NbSi (Fm-3m, no. 225); r²SCAN; net moment: 0.0 μB/atom
CoNi7Si8 (P-1, no. 2), (001) surface plane, no spin; r²SCAN; surface energy: 2.0 J/m2
ZrGe2O6 (Pbcn, no. 60), (001) surface plane; r²SCAN+rVV10; surface energy: 1.7 J/m2
Ge3Sb4O12 (I-43d); r²SCAN; bulk modulus: 36 GPa
V3W4Mo4 (C2/m), (40-1) surface; r²SCAN; surface energy: 3.5 J/m2
Dy5Ge3C (P63/mcm), (11-22) surface; r²SCAN; surface energy: 1.2 J/m2
AlN (F-43m); G0W0 from r²SCAN, before the exciton; calculated band gap by G0W0, before the exciton: 5.35 eV
Nd2Co13Ru4 (R3m, no. 160); r²SCAN; bulk modulus: 146 GPa
Y2Sc2Ga2O (I4/mmm, no. 139), (001) surface plane; r²SCAN; surface energy: 0.9 J/m2
NaCuTe (P4/nmm, no. 129), neutral tellurium-site vacancy, Te-rich; r²SCAN+rVV10; defect formation energy: 2.5 eV
chalcopyrite cadmium tin phosphide (I-42d, no. 122); HSE06 with spin-orbit coupling; band gap by HSE06 with spin-orbit coupling: 1.19 eV; inversion energy by HSE06 (negative if inverted): 1.19 eV
La4MgMo2O12 (R-3, no. 148); r²SCAN+U; largest atomic moment: 0.53 μB; magnetisation: 0.00 T; lead of parallel spins over the best other order: -5 meV per magnetic atom
NaCl-type barium oxide, (100) surface plane; the study of adsorption in HSE06 (starting from r²SCAN's structures); adsorption energy of F by HSE06: 0.62 eV
LaGaSe2 (Pm, no. 6); r²SCAN+rVV10; density: 6.18 g/cm³; energy above competing phases: 29 meV/atom; cohesive energy: 4.77 eV/atom
LiCaSb (Pnma); G0W0 with spin-orbit coupling; calculated band gap: 1.6 eV
La4ThTi2O12 (C2/m, no. 12), (11-2) surface plane; r²SCAN; surface energy: 0.7 J/m2
Sr2SnO4 (Cmce); HSE; energy of formation: -2.4 eV/atom
Sr2Cu2In (R-3m, no. 166); r²SCAN+rVV10; volume: 30 Å³/atom
Ba2VO4 (P21/c), (001) surface; the study of adsorption in HSE06+D4 (starting from r²SCAN's structures); adsorption energy of OH by HSE06+D4: -1.27 eV
In4GeS4 (Pa-3, no. 205); HSE; calculated band gap: 2.0 eV
Sr3PbNiO6 (R-3c, no. 167); r²SCAN; volume: 14 Å³/atom
HgCd3Te4 (P-43m, no. 215), (210) surface plane; r²SCAN+rVV10; surface energy: 0.4 J/m2
Pd6Ag3Te (P2_1/m, no. 11), sulfur interstitial; r²SCAN; binding energy of one added S atom: -0.61 eV; volume that one added S atom takes up: 23.4 Å³; change of the cell's net moment with one S atom added: 0.00 μB
Er2MgTe4 (Fd-3m, no. 227); HSE (remark: 4f levels left out); calculated band gap: 1.3 eV
La2Pd3Al2 (Cmcm, no. 63), neutral palladium-site vacancy; r²SCAN; change of the net moment by a vacancy: 0.00 μB
Fe5B2P (I4/mcm, no. 140); r²SCAN; largest atomic moment: 2.57 μB; magnetisation: 1.67 T; size of the spin polarisation at Fermi level: 50 %; lead of parallel spins over the best other order: 14 meV per magnetic atom; vs expt.: ordered moment 1.73 μB (tetragonal, for Fe, magnetization), net moment 1.07 μB/atom (with about 12% of the phosphorus replaced by boron, at 2 K, by magnetometry, on a single crystal)
Cu2CdSnTe2Se2 (C2, no. 5); the study of doping limits (r²SCAN+rVV10, against HSE06's band edges); p-type doping limit above the valence-band top: 0.01 eV; n-type doping limit below the conduction-band bottom: 0.20 eV
A15 niobium-germanium; HSE; calculated band gap: 0.0 eV; vs expt.: band gap 0 eV (a metal, no gap)
Hg5In2S8 (I-4m2, no. 119); the study of doping limits (r²SCAN, against HSE06's band edges); n-type doping limit below the conduction-band bottom: -0.41 eV; p-type doping limit above the valence-band top: 1.05 eV
MgGe4O9 (P321, no. 150); r²SCAN; volume: 12 Å³/atom
Al2BiAs (I-42d, no. 122), selenium-for-bismuth substitution; a hydrogen-like model (on r²SCAN's band mass) (remark: a hydrogen-like estimate); defect's donor level by HSE06, below the conduction-band bottom: 0.01 eV; defect's deepest level by HSE06, from the nearer band edge: 0.01 eV
K2GeTe5 (I4/mcm, no. 140); r²SCAN+rVV10; shear modulus: 11 GPa; Young's modulus: 28 GPa